the YInSe₃ (010) surface (space group P2₁/m) (4.1 Å film) was studied in SevenNet-0 (machine-learned potential), where its surface energy equals 0.3 J/m2.
Within HSE06, Y_Ca in CaC₂N₂S₂ (space group C2/c) (25% Y) (remark: doubtful) is found to have a cell spin magnetic moment of 0.000 Bohr magnetons and a highest spin magnetic moment among all atomic sites of 0.000 Bohr magnetons.
PtCoNi2Si2 (space group P4mm) was studied in r²SCAN, where its lattice parameter a equals 3.457 Å, its c equals 5.958 Å, its density equals 9.971 g/cc, its average nearest-neighbor distance ⟨dNN⟩ equals 2.273 Å and its average distance from Co to its 13 nearest neighbors equals 2.701 Å.
TiW₅PtAl (space group Pmm2) was studied in r2SCAN-L, where its DOS near EF (about ±0.4 eV) equals 0.888 states/eV per atom.
In the lab, AgAlO2 (P63/mmc) shows a volume of 11.09 Å³/atom (diffraction). 2H delafossite AgAlO₂ was studied in SevenNet-l3i5 (machine-learned potential), where its volume per atom equals 11 Å^3/atom.
the Ag₄Cu (001) surface (space group Cmcm) (4.0 Å film) was studied in SOGGA (remark: doubtful: it includes the strain energy of another functional's geometry), where its surface energy equals 1.3 J/m2.
Within PBEsol, Os_Ir in TaIrSi (space group F4̄3m) (1 in 16) is found to have a substitution energy E_sub of 1.6 eV.
Cl_B in La₃Pt₉ZnB₂ (space group P3̄m1) (1 in 4) was studied in MACE-MPA-0 (machine-learned potential), where its substitution energy E_sub equals 0.7 eV.
the WPd₄ (001) surface (space group I4/m) (3.8 Å film) was studied in LDA (remark: doubtful: it includes the strain energy of another functional's geometry), where its surface energy equals 2.4 J/m2.
P substituting for Se (next to 3 Ge) in SnGeS2Se2 (space group P3m1) (1 in 8) was studied in r2SCAN+D3(BJ), where its cell spin magnetic moment equals 1 Bohr magnetons and its highest spin magnetic moment among all atomic sites equals 0.396 Bohr magnetons.
UPdGa (space group P6̄2m) was studied in HSE06, where its DOS near EF (about ±0.2 eV) equals 0.385 states/eV per atom, its spin polarization near the Fermi level equals -4.17 % and its highest spin magnetic moment among all atomic sites equals 2.078 Bohr magnetons.
the Ta₂MoO₆ (001) surface (space group P4₂/mnm) (17.0 Å film) was studied in HSE06 (remark: doubtful: the cell isn't fully relaxed), where its calculated Eg equals 0.0 eV.
Within HSEsol, Na_Ge in Cu₂GeS₃ (space group Imm2) (1 in 5) is found to have a DOS near EF (about ±0.4 eV) of 0.286 states/eV per atom.
Within PBEsol, the Li₂NiIn (110) surface (space group F4̄3m) (8.7 Å film) is found to have a DOS near EF (about ±0.2 eV) of 0.550 states/eV per atom.
Within r²SCAN, the K₂MnI₅ (100) surface (space group I4mm) (4.2 Å film) is found to have an E_vac − E_CBM of 5.5 eV.
the PdAuSnSb (112̄0) surface (space group P3m1) (8.4 Å film) was studied in r2SCAN+SOC, where its DOS near EF (about ±0.2 eV) equals 0.416 states/eV per atom.
Within r²SCAN, Rh5NiIn6 (space group P2/m) is found to have a DOS near EF (about ±0.4 eV) of 0.402 states/eV per atom.
the Sr₃BiS₄ (100) surface (space group I4/mmm) (12.0 Å film) was studied in HSE06 (remark: doubtful: it includes the strain energy of another functional's geometry), where its surface energy equals 0.3 J/m2.
Within PBEsol, CrMo₃Fe₂ (space group Amm2) is found to have a formation energy of 0.1 eV per atom.
Within HSE06, the (110) surface of SrSc4Zn5 (space group P4/mmm) (7.2 Å film) is found to have an E_vac − EF of 3.6 eV.
CsFeGaF₆ (space group P312) was studied in r²SCAN, where its volume per atom equals 18 Å^3/atom.
Within PBEsol, TiCo₂ (space group Pnma) is found to have a DOS near EF (about ±0.4 eV) of 0.991 states/eV per atom, a spin polarization near the Fermi level of -17.80 % and a highest spin magnetic moment among all atomic sites of 0.503 Bohr magnetons.
Ca4Cu (space group P-1) was studied in LDA, where its DOS near EF (about ±0.4 eV) equals 1.024 states/eV per atom.
the ScNi₈P₂ (001) surface (space group C2/m) (13.4 Å film) was studied in MACE-MPA-0 (machine-learned potential), where its surface energy equals 2.1 J/m2.